Computed values

## rhombohedral BiFeO3 (space group #161), -2.25% biaxial strain in (0001), no Poisson relaxation
HSE06 results
calculated band gap: 3.32 eV

## BaCaHf2O6 (space group Fm-3m)
HSE03 results
calculated band gap: 4.99 eV

## K2SrH2Br2 (space group P4/mmm), at 4 GPa
PBEsol+D3 results
calculated band gap: 2.53 eV

## La2FeAlO6 (space group P4/mmm)
HSE03 results
calculated band gap: 2.04 eV

## AsCsFe2Si (space group #107), AFM stacking of FM (001) layers
PBEsol results
calculated band gap: 0.00 eV

## delta-AlHO2 (space group #31)
r2SCAN+D4+SOC results
calculated band gap: 6.96 eV

## Heusler Fe2SnTi (space group #225), +1% biaxial strain in (001), no Poisson relaxation
PBEsol results
calculated band gap: 0.00 eV

## H6Na3O7Ta (space group #146)
r2SCAN results
calculated band gap: 4.87 eV

## Cl2HfN2Ti (space group #25)
PBE0 results
calculated band gap: 2.82 eV

## PtS (space group #131), +2% biaxial strain in (001), no Poisson relaxation
HSE06@PBE results
remark: doubtful: the step to a band edge, which was taken from another method's bands, may not hold here
calculated band gap: 1.56 eV
lab value: unstrained PtS (P42/mmc): band gap = 0.64 eV (thermal gap)

## ordered InP0.25As0.75 (space group #160), 4 GPa
PBE+D2 results
calculated band gap: 0.16 eV

## O2Ti (space group #227), 1.5 GPa
HSE06 results
calculated band gap: 4.70 eV
lab value: O2Ti (phase not stated) at ambient pressure: band gap = 3.2 eV (pure)

## rock-salt LuBi (space group Fm-3m)
PBEsol results
calculated band gap: 0.00 eV
lab value: band gap = 0 eV (metallic, no gap)

## Ge2SSeTe2 (space group #12)
PBEsol results
calculated band gap: 0.00 eV

## ordered WS1.5Se0.5 (space group #6)
GFN1-xTB (tight binding) results
calculated band gap: 1.65 eV

## GaAl2N3 (space group I-4m2)
HSE06@PBE results
calculated band gap: 4.56 eV
lab value: GaAl2N3 (alloy, P63mc): band gap = 4.87 eV (film, optical transmittance and reflectance)

## zinc-blende ZnS (space group F-43m)
PBE results
calculated band gap: 2.00 eV
lab value: band gap = 3.8 eV (cubic, single crystal)

## Ga5AlP4As2 (space group P3m1), +1.6% uniaxial strain along [11-20], other dimensions held
HSE06@PBE results
calculated band gap: 1.05 eV

## ordered GeSe0.5Te0.5, 2D form
PBE0@PBE results
calculated band gap: 1.44 eV

## Ge2Si2TaTi3 (space group #47), -4.5% (100) biaxial strain
TPSS results
calculated band gap: 0.00 eV

## BaCO3 (space group #194)
HSE06@PBE results
calculated band gap: 5.84 eV

## CdF4Sn (space group #166)
rSCAN results
calculated band gap: 2.45 eV

## IrPdGe (space group P-62m)
PW91 results
calculated band gap: 0.00 eV

## AlIrRuTi (space group #99), +3.6% (110) biaxial strain
HSE06 results
calculated band gap: 0.00 eV

## 2H-LiNbS2, uniaxial strain ∥ [11-20]: -1.2%
GW (G0W0@PBE) results
calculated band gap: 1.07 eV

## Ga3InN6Y2 (space group #157), -1% (0001) biaxial strain
PBEsol results
calculated band gap: 0.95 eV

## TaNbCN (space group Pm), -1.5% uniaxial strain along [100]
PBE results
calculated band gap: 0.00 eV

## ordered Cd0.25Zn0.75O (space group #6), uniaxial strain ∥ [010]: +1%
HSE06@PBE results
calculated band gap: 1.97 eV
lab value: Cd0.25Zn0.75O (alloy, P63mc): band gap = 2.46 eV (film, near-band-edge luminescence)

## N5Nb3Ti2 (space group #187)
r2SCAN+rVV10 results
calculated band gap: 0.00 eV

## Al2CaHfO6 (space group #44)
revTPSS results
calculated band gap: 4.25 eV

## S4VW, 2D form, under an in-plane biaxial strain of -1.5%
PBE results
calculated band gap: 0.00 eV

## In2Hf2O7 (space group C2/m)
PBEsol results
calculated band gap: 2.62 eV